ordered RuGe0.75Si0.25 [R3], (0001) biaxial strain, ε = -0.75% by PBEsol (remark: doubtful: the gap is so narrow that the bands may be crossed or inverted) => calculated bandgap 0.14 eV
diamond cubic Si [Fd-3m], at 3 GPa by WC => calculated bandgap 0.43 eV; vs expt.: Si (diamond cubic, Fd-3m) at ambient pressure: band gap = 1.12 eV (300 K, absorptance spectroscopy with Tauc analysis)
CuAu-I ordered In0.5Ga0.5As [P-4m2] by r2SCAN => calculated bandgap 0.29 eV; vs expt.: In0.5Ga0.5As (alloy, F-43m): band gap = 0.72 eV (polycrystal, 300 K, direct, n = 5e16 to 2.5e18 cm-3, photoconductivity)
Sn2TaS6 [P-3m1] by rVV10 => calculated bandgap 0.00 eV
AuTeI [P21/c], (010) biaxial strain, ε = +1.5% by PBE0@PBE => calculated bandgap 2.03 eV; vs expt.: unstrained AuTeI (P21/c): optical gap = 0.9 eV (approximate value, spectral reflectance)
3R-MoS2 [R3m], -1% biaxial strain in the (0001) plane by PBEsol => calculated bandgap 0.77 eV
Sr2PdO3 [Immm], +2% uniaxial strain along [001] by GW (G0W0 from PBE) => calculated bandgap 1.58 eV
MgKP [P4/nmm] by PBEsol+D3(BJ) => calculated bandgap 2.05 eV
K4SbNbO6 [P3] by r2SCAN => calculated bandgap 3.26 eV
CdHgBr4 [P-4m2] by HSE06 => calculated bandgap 2.65 eV
MoTaC2 [P4/mmm], at the lattice parameters of ZrTaC2 by PBEsol => calculated bandgap 0.00 eV
ordered Sc0.5In0.5N [P3m1], (0001) biaxial strain, ε = -1.5% by WC => calculated bandgap 1.43 eV
rock-salt CdS [Fm-3m], relaxed from the rocksalt structure by LDA (VWN) => calculated bandgap 0.00 eV; vs expt.: CdS (hexagonal): band gap = 2.5 eV (direct, bulk)
vacancy-ordered double perovskite HfRb2I6 by PBE => calculated bandgap 2.14 eV
Ge2PtS4Se2 [P-3m1], at the lattice parameters of Sn2PtS4Se2 by LDA => calculated bandgap 0.00 eV
NiPdPtFe [Cmmm] by revPBE => calculated bandgap 0.00 eV
ordered LiTa0.5Nb0.5O3 [C2] by HSE06@PBE => calculated bandgap 5.69 eV
InCr2LiF8 [I422], (001) biaxial strain, ε = -1.2% by LDA+U => calculated bandgap 1.61 eV
LaScO3 [P3m1] by GW (G0W0 from PBE) => calculated bandgap 5.28 eV; vs expt.: LaScO3 (Pnma): band gap = 6.0 eV (onset of optical conductivity)
Co6LiP4 [P-6m2], (11-20) biaxial strain, ε = -3% by r2SCAN => calculated bandgap 0.00 eV
Zn3Sb2 [Pn-3m] by LDA => calculated bandgap 0.00 eV
zinc-blende GaP [F-43m], on the lattice of AlP by PBE => calculated bandgap 1.58 eV; vs expt.: unstrained GaP (F-43m): band gap = 2.26 eV (approximate)
SnRe3S4Se4 [Pmm2] by vdW-DF-cx => calculated bandgap 0.00 eV
ZnSr2TeO6 [C2/m] by HSE06@PBE => calculated bandgap 3.35 eV; vs expt.: band gap = 4.14 eV (powder, 298 K, diffuse reflectance)
A15 OsNb3 [Pm-3n], +2% [001] uniaxial strain by PBEsol+SOC => calculated bandgap 0.00 eV; vs expt.: unstrained OsNb3 (A15, Pm-3n): band gap = 0 eV (a metal, no gap)
TiZn2GeO6 [R3] by mBJ => calculated bandgap 3.33 eV
Ti3NbSi4 [Pmmm] by r2SCAN => calculated bandgap 0.00 eV
Mo2WTaS8 [P3m1], at the lattice parameters of TaWMo2Se8 by vdW-DF2 => calculated bandgap 0.00 eV
Li2Cu2WS4 [I-42m] by HSE06 => calculated bandgap 0.00 eV
Ru2SrPbO6 [Amm2] by PBEsol => calculated bandgap 0.00 eV
Cd3MgSe3Te [P3m1] by PBE => calculated bandgap 0.72 eV
ordered W0.75Mo0.25Se1.25Te0.75 [P3m1], +3% shear deformation between [11-20] and [0001] by HSE06@PBE => calculated bandgap 1.09 eV